{"formula": "anti-La2O3-type Mg₃Sb₂", "lab value": "volume = 26.18 Å³/atom (diffraction)", "xc": "MS2", "volume [Å^3/atom]": 26}